rev-vdW-DF2 gives SrPbSbI in R3m a volume of 38.2 Å³ per atom.
PET-OMat-S (machine-learned potential) predicts that Ni3AgAl4 in Cmmm has a volume of 13.1 Å³ per atom.
GGA-PBE predicts that filled skutterudite SrFe₄Sb₁₂ has a volume of 23.0 Å³ per atom.
As measured, CaCO3 (Pnma) has a volume of 11.35 Å³/atom (diffraction). GGA-PBEsol gives aragonite calcium carbonate a volume of 11.1 Å³ per atom.
GGA-PBEsol predicts that ScBAl₂N₄ in Pm has a volume of 9.9 Å³ per atom.
GGA-PBE predicts that RuCoPtSi6 in I4mm has a volume of 14.9 Å³ per atom.
When SnTe (Fm-3m) is measured, the volume is 31.11 Å³/atom (diffraction). r²SCAN gives NaCl-type tin telluride a volume of 32.4 Å³ per atom.
GGA-PBE predicts that Cd₃ZnSe₄ in P-43m has a volume of 28.1 Å³ per atom.
PET-OMat-S (machine-learned potential) gives In₃GaAl₂N₆ in P3m1 (uniaxially strained by -0.8% along [11-20]) a volume of 13.4 Å³ per atom.
GGA-PBEsol gives CrNiB₈ in C2/m a volume of 7.5 Å³ per atom.
PET-OMat-S (machine-learned potential) gives InGaAlN3 in Cm (+1.2% biaxial strain in the (010) plane) a volume of 12.9 Å³ per atom.
PET-OMAD-S (machine-learned potential) predicts that HfNb₂N₃ in P4/mmm (P = 3 GPa) has a volume of 10.7 Å³ per atom.